- Au2ScMg (Fm-3m, no. 225), (110) surface, 7.0 Å thin film: r2SCAN surface energy 1.12 J/m²
- Sn3GaSc2 (I41/amd, no. 141), (101) surface, 8.2 Å thin film: r2SCAN surface energy 1.04 J/m²
- Rb2LiHgF6 (Fm-3m): r2SCAN near-Fermi-level density of states (DOS, window half-width ≈ 0.4 eV) 0.460 states/eV per atom
- ZrNi2Ge2 (P4/nmm, no. 129), Al_Ge center (5-fold site), sublattice concentration 1/16: r²SCAN+SOC near-Fermi-level density of states (DOS, window half-width ≈ 0.4 eV) 0.511 states/eV per atom
- Th2NBiO (I-4m2, no. 119), (100) surface, 4.1 Å thin film: MACE-MPA-0 (machine-learned potential) surface energy 0.85 J/m²
- Zn8Mg2Se8TeS (C2, no. 5): HSE06 ΔE_f -0.95 eV per atom
- Al2Co (P4/mmm, no. 123), N_i^{×} center, 24-atom simulation cell: r2SCAN maximum change in position of a host atom 0.123 Å
- MgHgZnCdS4 (Cm): PET-OMat-S (machine-learned potential) Voigt–Reuss–Hill shear modulus 20.85 GPa, Young's modulus (Voigt–Reuss–Hill average) 55.62 GPa, highest zone-center phonon frequency of the computed cell 342.1 cm^-1, E_mix (ref. Hg2ZnCdS4 and Mg2ZnCdS4, both Cm) -3.284 meV/atom, VRH Poisson's ratio 0.334, v_L (polycrystal) 4.263 km s⁻¹
- Si4CGe3 (Pmm2), Sn substituting for C, 1 in 4: LDA (remark: doubtful: it includes the strain energy of another functional's geometry) substitutional energy -0.65 eV
- cubic SrTiO3 (Pm-3m): revTPSS calculated largest energy gap near the Fermi level 1.942 eV, calculated electronic gap between occupied and empty levels 1.942 eV; vs observed: band gap = 3.2 eV (powder, photoelectrochemical photocurrent spectrum)
- La2Pt3MnSi4 (P-4m2): HSE06 near-Fermi-level density of states (DOS, window half-width ≈ 0.4 eV) 0.342 states/eV per atom, spin polarization around the Fermi energy -1.15 %, max. atomic spin moment m_s 4.212 μ_B
- ordered Nb3Te0.5Se0.5 (Pm-3, no. 200): PBEsol near-Fermi-level density of states (DOS, window half-width ≈ 0.4 eV) 0.547 states/eV per atom, Voigt–Reuss–Hill shear modulus 88.60 GPa, Young's modulus (Voigt–Reuss–Hill average) 228.3 GPa, highest zone-center phonon frequency of the computed cell 282.1 cm^-1, E_mix (ref. Nb3Te and Nb3Se, both Pm-3n) 18.60 meV/atom, VRH Poisson's ratio 0.288